First-principles data

compound, symmetry, system, theory, remark, result, experiment
wurtzite InP, P63mc, +4.5% uniaxial strain along [0001], DFT-PBEsol, without LO-TO splitting, highest Γ-point phonon frequency 307 cm^-1, "unstrained InP (zinc blende (B3), F-43m): highest zone-centre phonon = 306.9 cm⁻¹ (confocal micro-Raman)"
cubic perovskite strontium cobaltate, No. 221, biaxially strained by -0.8% in the (001) plane, optB88-vdW, -, net spin moment 0.51 μB/atom, "unstrained SrCoO3 (cubic perovskite, Pm-3m): saturation moment per atom = 0.5 μB"
HfTaTi2O8, Pmmm, "+1% biaxial strain in the (001) plane, other dimensions held", DFT-PBEsol, -, theoretical band gap Eg 0.00 eV, -
Sn, Fm-3m, -, DFT-r2SCAN, -, ρ 7.223 g/cm³; mean nearest-neighbor separation 3.379 Å; a 4.779 Å; average distance from the Sn site to its 12 nearest neighbors 3.379 Å, "Sn (A5, I41/amd): density = 7.3 g/cm³ (298 K)"
MnFe7, Cmmm, +1% biaxial strain in the (010) plane, LDA (VWN), -, density of states within about 0.2 eV of the Fermi energy 1.077 states/eV per atom; near-EF spin polarization 41.79 %; largest local spin magnetic moment μ_spin 2.149 μ_B, -
Mn3SO6, R3, -, DFT-PBE, -, net spin moment 0.50 μB/atom, -
MnGeO3, R3c, -1.2% biaxial strain in the (0001) plane, DFT (LDA), -, largest local spin magnetic moment μ_spin 4.684 μ_B, "unstrained MnGeO3 (orthorhombic, Pbca): ordered moment = 4.27 μB (for Mn, 1.1 K, Mn II site)"
PtPdNi2Si4, No. 6, biaxially strained by +0.8% in the (010) plane, DFT-PBEsol, -, longest Si–neighbour distance in the first coordination sphere 2.737 Å; relative change in the (010) interplanar spacing -1.048 %, -